Computed values

- post-perovskite NaZnF3 in Cmcm: r2SCAN K0 73 GPa [lab value: bulk modulus 69.88 GPa (synchrotron X-ray diffraction in a diamond anvil cell)]
- YPtSn in P-62m: r2SCAN K0 119 GPa
- Ca2Rh4IrB4 in Fmmm: r2SCAN K0 184 GPa
- Sn4Au4ZrHf2 in I-42m: r2SCAN K0 105 GPa
- YPtGa in Pnma: r2SCAN K0 122 GPa
- VNbSi2As2 in P4mm: r2SCAN K0 158 GPa
- Ga2Zn2Sr in I4/mmm: r2SCAN K0 61 GPa
- InRh4Sc5 in P4/mmm: r2SCAN K0 94 GPa
- In4Rh2La3 in P-6: r2SCAN K0 77 GPa
- WTiO4 in P2/m: r²SCAN+U K0 242 GPa
- spinel cadmium indium selenide: r²SCAN+rVV10 K0 63 GPa
- Mg2Sr in Fd-3m: r2SCAN K0 27 GPa
- beta-NaFeO2-type lithium indium diselenide: r²SCAN+rVV10 K0 35 GPa
- Zn3La5 in P4/mmm: r2SCAN K0 37 GPa
- HfCaLi2F8 in I-4: r2SCAN K0 83 GPa
- GaNiAgF6 in P-31c: r²SCAN+U K0 59 GPa
- cubic SrZrO3 in Pm-3m: r2SCAN K0 167 GPa [lab value: SrZrO3 (Pnma): bulk modulus 157 GPa (powder, quoted from McKnight et al. and Knight and Bull)]
- Ru4Zr5Sc in P4/mmm: r2SCAN K0 131 GPa
- PtLa4PTe2 in P2/m: r²SCAN+rVV10 K0 64 GPa
- Y3SbS in Cmcm: r²SCAN+rVV10 K0 77 GPa
- DyCuOSe in P4/nmm: r2SCAN K0 94 GPa
- Sn3La5S in P6_3/mcm: r2SCAN K0 57 GPa
- LaSc2Cu6 in P6/mmm: r2SCAN K0 85 GPa
- L12 Pt3Ag in Pm-3m: r2SCAN K0 223 GPa
- Ni9Hf2Ge in P4/mmm: r2SCAN K0 203 GPa
- MoW6Zr in P4/mmm: r2SCAN K0 273 GPa
- Ga2Cu2PdIrTi2 in P-4m2: r2SCAN K0 177 GPa
- Mn5(HPO4)2(PO4)2·4H2O in C2/c: r²SCAN+U K0 82 GPa
- Ga6RuLa in P4/mmm: r2SCAN K0 92 GPa
- C8H18O12U in P-1: r²SCAN+rVV10 K0 17 GPa
- SnAlV6 in Pm-3: r2SCAN K0 121 GPa
- ZnMnF4 in P21/c: r²SCAN+U K0 104 GPa